{"compound": "Ca3P2", "space_group": "#164", "system": "uniaxial strain ∥ [11-20]: +2%", "method": "GW (G₀W₀@PBE)", "calculated band-gap energy [eV]": 1.64}
{"compound": "Sr2TaSnO6", "space_group": "P4/mmm", "system": "at 4.5 GPa", "method": "PBE", "calculated band-gap energy [eV]": 0.00}
{"compound": "GeSe", "system": "freestanding sheet, uniaxial strain εxx = +6%, x ∥ shortest lattice vector", "method": "LDA", "remark": "doubtful: the k-points may have missed a band edge, or a crossing of bands", "calculated band-gap energy [eV]": 0.37}
{"compound": "KNaGa2Te4", "space_group": "#97", "method": "HSE06", "calculated band-gap energy [eV]": 1.08}
{"compound": "chalcopyrite CuInS2", "space_group": "#122", "method": "PBEsol", "remark": "doubtful: the gap is so narrow that the bands may be crossed or inverted", "calculated band-gap energy [eV]": 0.02, "experiment": "band gap = 1.5 eV (optical absorption and thermoreflectance)"}
{"compound": "LuF3", "space_group": "#165", "system": "uniaxial strain ∥ [0001]: +3.6%", "method": "HSE06@PBE", "calculated band-gap energy [eV]": 10.63}
{"compound": "clinoenstatite-type MgGeO3", "method": "PBE", "calculated band-gap energy [eV]": 2.43, "experiment": "MgGeO3 (Pbca): optical gap = 5.68 eV (polycrystal, 295 K, diffuse reflectance)"}
{"compound": "Al8NAs4Sb3", "space_group": "#156", "system": "external pressure of 1.5 GPa", "method": "PBEsol", "calculated band-gap energy [eV]": 0.00}
{"compound": "Se", "space_group": "P3121", "system": "+3% biaxial strain in the (0001) plane", "method": "LDA", "calculated band-gap energy [eV]": 0.62, "experiment": "unstrained Se (hexagonal selenium, P3121): band gap = 1.8 eV (quoted experimental value)"}
{"compound": "Zr2AlN", "space_group": "P63/mmc", "system": "+2% biaxial strain in the (0001) plane", "method": "PBE", "calculated band-gap energy [eV]": 0.00}
{"compound": "CaLa4CdSe8", "space_group": "#82", "method": "HSE06", "calculated band-gap energy [eV]": 2.16}
{"compound": "HfVN2", "space_group": "#187", "method": "SCAN", "calculated band-gap energy [eV]": 0.00}
{"compound": "In2GaAl2Sb5", "space_group": "#44", "method": "PBE", "remark": "doubtful: the gap is so narrow that the bands may be crossed or inverted", "calculated band-gap energy [eV]": 0.07}
{"compound": "PdNi3Ge4", "space_group": "Pm", "system": "-2% uniaxial strain along [100]", "method": "PBE", "calculated band-gap energy [eV]": 0.00}
{"compound": "SrPbHfTiO6", "space_group": "#82", "system": "under biaxial strain of +1% in the (100) plane", "method": "PBEsol", "calculated band-gap energy [eV]": 2.47}
{"compound": "Ni2PdSn", "space_group": "Fm-3m", "system": "on the lattice of Ni2CuSn", "method": "LDA", "calculated band-gap energy [eV]": 0.00}
{"compound": "BaGeMoO6", "space_group": "P312", "method": "rVV10", "calculated band-gap energy [eV]": 1.55}
{"compound": "Sr6Ru2ZnO12", "space_group": "#12", "system": "under biaxial strain of -2.4% in the (001) plane", "method": "PBE", "calculated band-gap energy [eV]": 0.00}
{"compound": "Ti2GeO6", "space_group": "#21", "method": "GW (G₀W₀@PBEsol)", "calculated band-gap energy [eV]": 6.20}
{"compound": "BeSe", "space_group": "P63/mmc", "method": "r2SCAN", "calculated band-gap energy [eV]": 0.75, "experiment": "BeSe (F-43m): band gap = 4.2 eV"}
{"compound": "Hf3Co4Ni2Si6", "space_group": "#22", "method": "revTPSS", "calculated band-gap energy [eV]": 0.00}
{"compound": "SnSe2", "system": "freestanding sheet", "method": "PBEsol", "calculated band-gap energy [eV]": 0.73}
{"compound": "YCl3", "space_group": "#176", "system": "uniaxial strain ∥ [0001]: -2.4%", "method": "HSE06@PBE", "calculated band-gap energy [eV]": 5.31}
{"compound": "cinnabar-type HgTe", "method": "PBE", "remark": "doubtful", "calculated band-gap energy [eV]": 0.58, "experiment": "HgTe (F-43m): band gap = 0.0 eV (300 K)"}
{"compound": "CaAl2HfO6", "space_group": "#123", "system": "external pressure of 6 GPa", "method": "HSE06@PBE", "calculated band-gap energy [eV]": 3.99}
{"compound": "InAlO3", "space_group": "#161", "system": "under biaxial strain of +2% in the (0001) plane", "method": "r2SCAN+D4", "calculated band-gap energy [eV]": 2.66}
{"compound": "Rb2SnO2", "space_group": "#19", "system": "under biaxial strain of -1% in the (001) plane", "method": "PBE0@PBE", "calculated band-gap energy [eV]": 3.82}
{"compound": "α-CsPbBr3", "method": "revPBE+D3(BJ)", "calculated band-gap energy [eV]": 1.60}
{"compound": "Sc2RuFeO6", "space_group": "#146", "method": "vdW-DF-cx", "calculated band-gap energy [eV]": 0.00}
{"compound": "B2NP", "space_group": "#35", "method": "PBEsol0", "calculated band-gap energy [eV]": 2.04}
{"compound": "Sn2ZrTiO6", "space_group": "#123", "method": "HSE06", "calculated band-gap energy [eV]": 2.19}
{"compound": "Mg4SSe2Te", "space_group": "#156", "method": "PBE", "calculated band-gap energy [eV]": 1.68}